Calculated properties

## B2 Mn1 W1 (space group Amm2)
revPBE results
theoretical band-gap energy: 0.00 eV

## ordered Si0.5Ge0.5 (space group P-6m2), under an applied pressure of 1 GPa
HSE results
theoretical band-gap energy: 0.73 eV
experimental value: Si0.5Ge0.5 (alloy, amorphous): optical gap 1.43 eV (film, hydrogenated a-Si,Ge:H, about 50 at.% Ge, magnetron sputtered, Tauc plot)

## LiScO2 (space group P41212)
GGA-PBEsol results
static dielectric constant κ: 7.6

## C1 Mo1 (space group P63/mmc)
MACE-MPA-0 (machine-learned potential) results
remark: doubtful: it relaxed to a cell whose proportions differ from the given one's by over 8%
E_form: 0.06 eV atom⁻¹
experimental value: C1 Mo1 (phase not stated): formation enthalpy -28.5 kJ/mol, or -0.148 eV/atom (298.15 K)

## Si1 W1 (space group P-6m2)
PET-OMat-S (machine-learned potential) results
bulk modulus K: 214 GPa

## TaNbCo6 (space group P4/mmm)
MACE-MPA-0 (machine-learned potential) results
G_Hill: 114.7 GPa
polycrystalline Young's modulus (Hill): 296.5 GPa
single-crystal elastic constant C11: 413.5 GPa
single-crystal elastic constant C12: 119.0 GPa
single-crystal elastic constant C13: 185.8 GPa
single-crystal elastic constant C33: 338.4 GPa

## rock-salt YN (space group Fm-3m)
WC results
E_form: -2.11 eV atom⁻¹
experimental value: formation enthalpy -71.5 kcal/mol (fcc, 298 K)

## Co1 Ti1 (space group Pm-3m)
r²SCAN results
net magnetization: 0.43 μ_B/atom

## Hf2 Li1 (space group I4/mmm)
r2SCAN+SOC results
DOS near EF (about ±0.2 eV): 0.527 states/eV per atom
average band velocity magnitude at EF: 3.808 10⁵ m/s

## F4 Mg1 Rb2 (space group I4/mmm), lattice fixed to that of K2MgF4
PET-MAD-S 1.6 (machine-learned potential) results
bulk modulus K: 79 GPa

## In1 Li1 O2 (space group P4/nmm), ε_biax = +1.5% in the (001) plane
r2SCAN+D3(BJ) results
theoretical band-gap energy: 1.70 eV
experimental value: unstrained In1 Li1 O2 (tetragonal, I41/amd): band gap 4.0 eV (powder, UV-vis diffuse reflectance)

## ordered CdS0.5Se0.5 (space group P4/mmm)
PET-MAD-S 1.6 (machine-learned potential) results
cell volume per atom: 21.6 Å^3/atom

## Sb2Se2Te, sheet, +2.25% biaxial strain in its plane
HSE06+D3(BJ) results
remark: doubtful: the k-points may have missed a band edge, or a crossing of bands
theoretical direct band gap: 1.264 eV

## Co1 Mn2 Nb3 Si3 (space group Amm2)
GGA-PBE results
E_form: -0.59 eV atom⁻¹

## Ba1 O6 Sr1 Zr2 (space group Pmm2)
SCAN results
remark: doubtful: it includes the strain energy of another functional's geometry
E_form: -3.65 eV atom⁻¹

## Cu2 Pb1 S4 Zr1 (space group Pm)
PET-OMat-S (machine-learned potential) results
remark: without LO-TO splitting
highest-frequency Γ mode without LO–TO splitting: 332 cm-1

## K2 N6 Ni1 O12 Sr1 (space group Fm-3), under an applied pressure of 4.5 GPa
r²SCAN results
largest single-site spin moment (m_max): 1.446 μB

## Ba1 Co2 O6 Zr1 (space group P4/mmm)
WC results
theoretical band-gap energy: 0.00 eV

## C5 Ge2 Si4 Sn3 (space group Cm), ε_biax = -2.4% in the (001) plane
SevenNet-0 (machine-learned potential) results
half-trace of the in-plane stress tensor (compression negative): -3.812 GPa

## Rh4 Y1 Zr1 (space group F-43m), under an applied pressure of 15 GPa
PET-OMat-S (machine-learned potential) results
cell volume per atom: 16.0 Å^3/atom

## Co5 Cu1 S8 (space group F-43m), ε_biax = +0.5% in the (111) plane
GGA-PBEsol results
DOS near EF (about ±0.4 eV): 0.560 states/eV per atom
strain energy: 0.389 meV per atom
half-trace of the in-plane stress tensor (compression negative): 0.952 GPa

## Ge1 O6 Sn1 Zn2 (space group R3), ε_biax = +1.6% in the (0001) plane
vdW-DF-cx results
electron band mass: 0.19 mₑ

## HfSe2, sheet, +2.4% uniaxial strain in its plane, at right angles to a shortest lattice vector
GGA-PBE results
valence band maximum below the vacuum level: 5.76 eV

## Ga2AlP3 (space group P3m1), +1% biaxial strain in the (0001) plane
GFN1-xTB (tight binding) results
lowest zone-centre optic mode frequency (negative when imaginary): 66.78 cm-1

## S6 Sn2 Zr1, 2D sheet, +0.5% in-plane biaxial strain
HSE06@PBE results
theoretical band-gap energy: 1.86 eV

## In2 P2 Sr1 (space group P63/mmc)
GGA-PBEsol results
lowest zone-centre optic mode frequency (negative when imaginary): 34.89 cm-1

## Pt1 S8 Sn3 (space group R-3m)
GGA-PBEsol results
length of lattice vector a: 7.307 Å
c-axis lattice parameter: 17.54 Å
density: 4.961 g/cc
average nearest-neighbor distance ⟨dNN⟩: 2.462 Å
shortest Pt–neighbor distance in the first coordination shell: 2.383 Å
longest Pt bond length in the first coordination shell: 2.383 Å

## Cd2 S3 Sr1 (space group Cmmm)
GGA-PBE results
DOS near EF (about ±0.2 eV): 0.129 states/eV per atom

## C5 Hf2 Nb2 Ti1 (space group I4mm), under an applied pressure of 6 GPa
PET-OMat-S (machine-learned potential) results
cell volume per atom: 11.4 Å^3/atom

## HfGe4SiN8 (space group C2/m)
PET-OMat-S (machine-learned potential) results
G_Hill: 142.8 GPa
polycrystalline Young's modulus (Hill): 346.7 GPa

## As1 Cl1 Li2 (space group P-6m2), under an applied pressure of 8 GPa
LDA results
DOS near EF (about ±0.2 eV): 0.117 states/eV per atom

## Cu1 In1 S2 (space group R3m)
PBE+D3 results
E_form: -0.52 eV atom⁻¹
experimental value: Cu1 In1 S2 (I-42d): formation enthalpy -222 kJ/mol (give or take 0.034, from 902 to 1,110 K, by Knudsen-cell mass spectrometry)